First-principles data

* NaLiSiH6 in F-43m: PBEsol+D3(BJ) single-crystal elastic constant C44 23.69 GPa, Poisson's ratio from the Hill-averaged bulk and shear moduli 0.215, longitudinal sound velocity vl (polycrystalline) 7.377 km/s, transverse sound velocity vt of the polycrystalline aggregate 4.446 km/s, θD from elastic constants 703.0 K
* Ba2GaSbO6 in P4/mmm: PBE single-crystal elastic constant C44 93.29 GPa, Poisson's ratio from the Hill-averaged bulk and shear moduli 0.223, longitudinal sound velocity vl (polycrystalline) 5.923 km/s, transverse sound velocity vt of the polycrystalline aggregate 3.536 km/s, θD from elastic constants 486.2 K
* CaMgS2 in R-3m: MACE-MPA-0 (machine-learned potential) single-crystal elastic constant C44 44.30 GPa, Poisson's ratio from the Hill-averaged bulk and shear moduli 0.237, longitudinal sound velocity vl (polycrystalline) 6.841 km/s, transverse sound velocity vt of the polycrystalline aggregate 4.018 km/s, θD from elastic constants 484.8 K
* AlNO4 in P3121: SevenNet-0 (machine-learned potential) single-crystal elastic constant C44 44.93 GPa, Poisson's ratio from the Hill-averaged bulk and shear moduli 0.261, longitudinal sound velocity vl (polycrystalline) 6.227 km/s, transverse sound velocity vt of the polycrystalline aggregate 3.543 km/s, θD from elastic constants 534.9 K
* Rb2PbSeSO6 in R-3m: SevenNet-0 (machine-learned potential) single-crystal elastic constant C44 6.54 GPa, Poisson's ratio from the Hill-averaged bulk and shear moduli 0.343, longitudinal sound velocity vl (polycrystalline) 2.930 km/s, transverse sound velocity vt of the polycrystalline aggregate 1.434 km/s, θD from elastic constants 179.1 K
* AgBeSb in P63mc: PET-MAD-S 1.6 (machine-learned potential) single-crystal elastic constant C44 16.13 GPa, Poisson's ratio from the Hill-averaged bulk and shear moduli 0.355, longitudinal sound velocity vl (polycrystalline) 3.459 km/s, transverse sound velocity vt of the polycrystalline aggregate 1.640 km/s, θD from elastic constants 202.6 K
* iron monosilicide in P213, lattice parameters set to RuSi values: PBEsol single-crystal elastic constant C44 86.92 GPa, largest single-site spin moment (m_max) 1.148 μ_B, Poisson's ratio from the Hill-averaged bulk and shear moduli 0.151, longitudinal sound velocity vl (polycrystalline) 5.575 km/s, transverse sound velocity vt of the polycrystalline aggregate 3.575 km/s, θD from elastic constants 498.5 K [observed: unstrained FeSi (P213): C44 125.2 GPa (single crystal, 300 K); unstrained FeSi (epsilon, P213): Debye temperature 494 K (from Mössbauer f-factor, 300-850 K, Mössbauer spectroscopy)]
* LiRhIn2 in Fm-3m: vdW-DF-cx single-crystal elastic constant C44 66.77 GPa, Poisson's ratio from the Hill-averaged bulk and shear moduli 0.321, longitudinal sound velocity vl (polycrystalline) 4.189 km/s, transverse sound velocity vt of the polycrystalline aggregate 2.150 km/s, θD from elastic constants 278.4 K
* ordered In0.5Al0.5Bi in P3m1: PBE+D3(BJ) single-crystal elastic constant C44 14.50 GPa, Poisson's ratio from the Hill-averaged bulk and shear moduli 0.304, longitudinal sound velocity vl (polycrystalline) 3.069 km/s, transverse sound velocity vt of the polycrystalline aggregate 1.628 km/s, θD from elastic constants 165.3 K
* Sn2SSe in P4/mmm: PW91 single-crystal elastic constant C44 21.23 GPa
* YFe3AlSi in P63/mmc: MACE-MPA-0 (machine-learned potential) single-crystal elastic constant C44 91.20 GPa
* Pb3MgSe4 in R-3m: GFN1-xTB (tight binding) single-crystal elastic constant C44 50.15 GPa, Poisson's ratio from the Hill-averaged bulk and shear moduli 0.330, longitudinal sound velocity vl (polycrystalline) 3.877 km/s, transverse sound velocity vt of the polycrystalline aggregate 1.955 km/s, θD from elastic constants 224.7 K